Computed values

At the r²SCAN level, Si2 Sr1 (P3̄m1, #164) shows a net magnetic moment μ of 0.00 μ_B/atom.
According to r²SCAN+U, Fe2 O7 P2 (P1̄, #2) has a D_calc of 3.85 g/cm³.
At the PBE level, α-GeSe (Pnma, #62) shows a computed energy gap of 0.90 eV. Experimentally, GeSe (Pnma) has a band gap of 1.2 eV (optical).
At the r²SCAN+rVV10 level, F6 P1 Tl1 (R3̄m, #166) shows a heat of formation of -2.73 eV/atom.
According to PBE, B4 Pu2 Ru3 Tc3 (P6/mmm, #191) has a heat of formation of -0.30 eV/atom.
According to r²SCAN, Mn4 Nb2 Si5 (Ibam, #72) has a heat of formation of -0.51 eV/atom.
At the HSE06 level, fcc Sr (without spin polarization) shows a computed energy gap of 0.00 eV. Measurements on Sr (fcc, Fm-3m) find a band gap of 0 eV (a metal, no gap).
According to r²SCAN, Cd1 O2 Rb2 (Ibam, #72) has a heat of formation of -1.23 eV/atom.
According to r²SCAN+U, F6 Li1 Ni1 Rb2 (C2/m, #12) (remark: the magnetic order is undecided) has a net magnetic moment μ of 0.10 μ_B/atom.
At the r²SCAN level, Co1 Y1 (R3̄m, #166) shows a largest local moment of 1.61 μ_B, a magnetization of 0.00 T, a magnitude of the spin polarisation of the Fermi-level density of states of 0.0 % and a min(E_non-FM) − EFM of -33 meV per magnetic atom. As measured, Co1 Y1 (amorphous) has a saturation moment per atom of 0.3 μB (film, 4.2 K).
At the r²SCAN+U level, Al1 Mg1 Mn1 O4 (Imma, #74) shows a largest local moment of 3.36 μ_B, a magnetization of 0.00 T and a min(E_non-FM) − EFM of -40 meV per magnetic atom.
At the r²SCAN level, LiYSe2 (P3m1) shows a heat of formation of -1.94 eV/atom.
According to r²SCAN, Ca2 F7 Y1 (P1̄, #2) has a D_calc of 4.02 g/cm³ and a cohesive energy per atom of 5.75 eV/atom.
According to PBEsol, Ba2 O12 Tl2 W3 (P1, #1) has a heat of formation of -2.25 eV/atom.
At the r²SCAN level, Mg3Mo2B6 (Cmmm) shows a volume per atom of 10.4 Å^3/atom.
At the r²SCAN level, Hg3 Te4 Tl2 (C2/c, #15) shows a D_calc of 8.25 g/cm³, a decomposition energy ΔEd (compound minus competing phases) of -9 meV/atom and a cohesive energy per atom of 1.89 eV/atom.
At the r²SCAN level, K1 Np2 O7 (Cmcm, #63) shows a D_calc of 7.07 g/cm³, a decomposition energy ΔEd (compound minus competing phases) of 139 meV/atom and a cohesive energy per atom of 5.58 eV/atom.
At the r²SCANh level, Ca1 S4 Sc2 (Pnma, #62) shows a heat of formation of -2.32 eV/atom.
According to r²SCAN+U, F4 Sr1 Ti1 (I4₁/amd, #141) has a net magnetic moment μ of 0.33 μ_B/atom.
According to r²SCAN+U, delafossite CuFeO2 (R-3m) has a D_calc of 5.50 g/cm³ and a decomposition energy ΔEd (compound minus competing phases) of 12 meV/atom. Measurements on CuFeO2 (R-3m) find a density of 5.41 g/cm³ (delafossite).
According to PBE force theorem, Ba2 Fe4 O9 Sr2 (P4/mmm, #123) (transition: Néel) has a paramagnetic Curie temperature θp (force theorem) of -1121 K, a magnon bandwidth from the magnetic force theorem of 208 meV and a spin-wave velocity c from force-theorem calculations of 71.0 km/s.
At the r²SCAN level, Co1 Fe4 Mn3 (P4/nmm, #129) (remark: the magnetic order is undecided) shows a largest local moment of 3.80 μ_B, a magnetization of 0.00 T, a magnitude of the spin polarisation of the Fermi-level density of states of 0.0 % and a min(E_non-FM) − EFM of -89 meV per magnetic atom.
At the HSE06 level, AuScO2 (P63/mmc) shows a net magnetic moment μ of 0.00 μ_B/atom.
According to r²SCAN+rVV10, Cl3 Co1 Tl1 (P6₃/mmc, #194) has a net magnetic moment μ of 0.00 μ_B/atom.
According to r²SCAN+U, Ca1 Mn3 O12 V4 (C2/m, #12) has a largest local moment of 3.78 μ_B, a magnetization of 1.09 T, a magnitude of the spin polarisation of the Fermi-level density of states of 100 % and a min(E_non-FM) − EFM of 17 meV per magnetic atom.
At the r²SCAN level, NaRhO3 (Pnma) shows a volume per atom of 10.6 Å^3/atom.
At the r²SCAN level, F2 Li1 O2 Ru1 (I4₁md, #109) shows a largest local moment of 1.11 μ_B, a magnetization of 0.00 T and a min(E_non-FM) − EFM of -104 meV per magnetic atom.
According to r²SCAN+rVV10, Bi2 Cl3 I3 (F222, #22) has a heat of formation of -0.84 eV/atom.
At the diffusion Monte Carlo on cohesion (with LDA's fixed nodes, against r²SCAN+rVV10) level, F4 Si1 (I4̄3m, #217) shows a DMC correction to the cohesive energy of 0.06 eV/atom.
At the PBE level, Mn2NbSbO8 (Imm2) shows a volume per atom of 11.4 Å^3/atom.
According to r²SCAN+rVV10, Ti2SeS3 (Pm) has a heat of formation of -1.46 eV/atom.
At the r²SCAN+rVV10 level, Cs2Nb3Tc3S6 (P-6) shows a bulk modulus B0 of 38 GPa.